Calculated properties

AlO3V (space group R32, rhombohedral) (uniaxially strained by +3% along [11-20]) was studied in PBEsol, where its unit-cell parameter a equals 4.917 Å, its c equals 13.09 Å, its ρ_calc equals 4.489 g/cm^3, its average nearest-neighbor distance ⟨d_NN⟩ equals 1.914 Å, its shortest bond length from V to its first coordination sphere equals 1.952 Å and its longest V bond length in the first coordination shell equals 2.083 Å.
MoN3W2 (space group P3m1, trigonal) ((0001)-plane biaxial strain: +2%, cell clamped out of plane) was studied in PBE (remark: doubtful), where its E_strain equals 15.71 meV per atom.
Within PBE, α-aluminum hydride is found to have a ρ_calc of 1.443 g/cm^3, an average nearest-neighbor distance ⟨d_NN⟩ of 1.724 Å, a unit-cell parameter a of 4.494 Å, a c of 11.85 Å and an average nearest-neighbor distance at the 2-coordinate H site of 1.724 Å. Experimentally, it has a density of 1.48 g/cm³ and a = 4.449, c = 11.804 Å (powder).
Within PBE, rock-salt LuS (space group Fm-3m) is found to have an electronic density of states near the Fermi level (within about 0.2 eV) of 0.423 states/eV per atom and a mean Fermi speed of 9.250 10⁵ m/s.
Within MACE-MPA-0 (machine-learned potential), ordered Sc0.5Ga0.5N (space group P3m1, trigonal) (+1.5% (11-20) biaxial strain) is found to have an average volume per atom of 13 Å³/atom.
Heusler FeRu2Sn was studied in SevenNet-l3i5 (machine-learned potential), where its average volume per atom equals 15 Å³/atom. When FeRu2Sn (Fm-3m) is measured, the volume is 14.91 Å³/atom (diffraction).
N6Nb2WZr3 (space group Cmmm, orthorhombic) (lattice fixed to that of Ti3Nb2WN6) was studied in PBEsol, where its electronic density of states near the Fermi level (within about 0.4 eV) equals 0.392 states/eV per atom.
Within LDA, ordered CuSe0.5Te0.5 (space group P-6m2, hexagonal) (uniaxially strained by -1.6% along [0001]) is found to have an electronic density of states near the Fermi level (within about 0.2 eV) of 0.538 states/eV per atom and a mean Fermi speed of 6.868 10⁵ m/s.
chalcopyrite zinc germanium phosphide (uniaxially strained by +0.5% along [001]) was studied in optB88-vdW, where its electron band mass equals 0.08 mₑ.
Within PBE, a sheet of GeBi2Se2Te2 (-2% uniaxial strain in its plane, at right angles to a shortest lattice vector) (remark: doubtful) is found to have an EA of 4.4 eV.
C2Ir5Mn3 (space group Amm2, orthorhombic) was studied in PBE, where its total magnetic moment per atom equals 0.9 Bohr magnetons per atom.
Within PBEsol, C2SiTa (space group P63mc, hexagonal) (+1.2% (0001) biaxial strain) is found to have an average volume per atom of 12 Å³/atom.
Within LDA, Ni2TeCS2 (space group P21) is found to have a calculated band gap of 0.0 eV.
ordered AlAs0.5Sb0.5 (space group P3m1, trigonal) was studied in PET-OMAD-S+D3(BJ) (machine-learned potential), where its lowest Γ-point phonon frequency excluding acoustic modes (imaginary reported as negative) equals 38.04 1/cm.
Within rev-vdW-DF2, ordered ZnSe0.5S0.5 (space group P-4m2, tetragonal) is found to have an arithmetic mean of the Voigt and Reuss shear moduli of 28.71 GPa, an E_VRH of 75.09 GPa, an elastic tensor component C11 of 111.4 GPa, an elastic tensor component C12 of 31.20 GPa and an elastic tensor component C13 of 53.35 GPa.
Within rev-vdW-DF2, BiO3Ru (space group P4mm, tetragonal) is found to have an average volume per atom of 13 Å³/atom.
SnC (tin carbide) (space group Fm-3m, cubic) was studied in PBEsol, where its ρ_calc equals 8.133 g/cm^3, its average nearest-neighbor distance ⟨d_NN⟩ equals 2.372 Å, its unit-cell parameter a equals 4.744 Å and its average nearest-neighbor distance at the 6-coordinate Sn site equals 2.372 Å.
CSi3 (space group Pmn21, orthorhombic) was studied in SevenNet-0 (machine-learned potential) (remark: doubtful: it relaxed to a cell whose proportions differ from the given one's by over 8%), where its average volume per atom equals 14 Å³/atom.
Within PBE0@PBE, WMoSe4 (space group P-6m2) (-1.2% biaxial strain in the (0001) plane) is found to have a calculated lowest direct bandgap of 2.793 eV. In the lab, unstrained WMoSe4 (alloy, P63/mmc) shows a smallest direct gap of 1.56 eV (optical absorption at room temperature).
PbSiCSn (space group P3m1) was studied in PBE, where its average volume per atom equals 21 Å³/atom.
Within PBEsol, an atomically thin sheet of PtS4Sn is found to have an ionization potential of 6.1 eV.
Al2Ga2N3Sb (space group Pm, monoclinic) was studied in PET-OMat-S (machine-learned potential) (remark: without LO-TO splitting), where its highest-frequency Γ mode without LO–TO splitting equals 742 1/cm.
Cd3SeTe2 (space group P3m1) (-3.6% uniaxial strain along [0001]) was studied in vdW-DF2, where its E_strain equals 5.483 meV per atom and its uniaxial stress (+ tensile, − compressive) equals -1.244 GPa.
Within PBE, ordered Mg0.5Zn0.5O (space group P3m1, trigonal) (+3.6% strain along [0001], no Poisson relaxation) (remark: without LO-TO splitting) is found to have a highest-frequency Γ mode without LO–TO splitting of 494 1/cm.
Within PBE, Cd4STe7Zn4 (space group Cm, monoclinic) (-2% (100) biaxial strain) is found to have an average volume per atom of 31 Å³/atom.
Pt2Ni2SiGe3 (space group Pm) (+3.6% uniaxial strain along [010], other dimensions held) was studied in PBE, where its calculated band gap equals 0.0 eV.
HfSiO4 (hafnium silicate) (space group R-3m, rhombohedral) (+0.75% (0001) biaxial strain) was studied in PBE, where its strain along the (0001) plane normal equals -0.884 %.
Within PBE, C5PbSi4 (space group P3m1, trigonal) (remark: doubtful: the gap is so narrow that the bands may be crossed or inverted) is found to have a calculated band gap of 0.1 eV.
Within AM05, Mn3Sn2Ta3 (space group P-6m2, hexagonal) is found to have a formation enthalpy of 0.1 eV atom⁻¹.
Ba4Ti2PtO10 (space group Cmce) was studied in PBE, where its calculated band gap equals 2.0 eV.
Within PBEsol, Ag3In3Bi2 (space group Pm) (at 6 GPa) is found to have an electronic density of states near the Fermi level (within about 0.2 eV) of 0.359 states/eV per atom.
Ag2Ni3PdSn2 (space group Pm, monoclinic) was studied in SevenNet-l3i5 (machine-learned potential), where its average volume per atom equals 16 Å³/atom.